Computed values

Crystal; Space group; Case; measured; Method; Remark; Result
Lu5IrIn4; P4/mmm; -; -; r²SCAN; -; volume 23.6 Å³ per atom
AgAuGa2Te8; P-1; -; -; HSE; doubtful: it relaxed to a cell whose proportions differ from the given one's by over 8%; formation energy -0.08 eV per atom
rhombohedral LaAlO3; -; +4.5% shear deformation between [0001] and [11-20]; -; LDA; -; electron effective mass 0.61 electron masses
La2Zr2O7; C2/m, no. 12; (001) biaxial strain, ε = +1.5%; unstrained La2Zr2O7 (Fd-3m): volume = 14.26 Å³/atom (diffraction); HSE; -; volume 18.3 Å³ per atom
Pt4P2O9; Pnma, no. 62; -; -; r²SCAN+rVV10; doubtful: it includes the strain energy of another functional's geometry; formation energy -1.10 eV per atom
HfGeO4; Cm, no. 8; -; -; r²SCAN; -; mean distance from the Hf site to its first shell of neighbours 2.048 Å
CuAgSn6; R-3, no. 148; -; -; SG4; -; volume 23.7 Å³ per atom
CdO; P3_221, no. 154; using the HgO cell parameters; -; MVS; -; density of states within about 0.4 eV of the Fermi level 0.123 states/eV per atom
La4In5Se13; Pbam, no. 55; -; -; SevenNet-0 (machine-learned potential); -; volume 27.8 Å³ per atom
Mg3Zn3S4Se2; P3m1; -; -; GGA-PBEsol; -; electron effective mass 0.18 electron masses
Y4CPb2; I4/mmm; -; -; SevenNet-l3i5 (machine-learned potential); -; "shear modulus (Hill average) 17.79 GPa; Young's modulus (Hill average) 48.86 GPa; elastic constant C11 120.4 GPa; elastic constant C12 32.89 GPa; elastic constant C13 35.75 GPa; elastic constant C33 130.9 GPa"
CIN; Pmmn, no. 59; -; CIN (R3m): highest zone-centre phonon = 2172 cm⁻¹ (78 K, Raman); SevenNet-l3i5+D3(BJ) (machine-learned potential); "doubtful: it relaxed to a cell whose proportions differ from the given one's by over 8%; without LO-TO splitting"; highest zone-center phonon 2169 cm⁻¹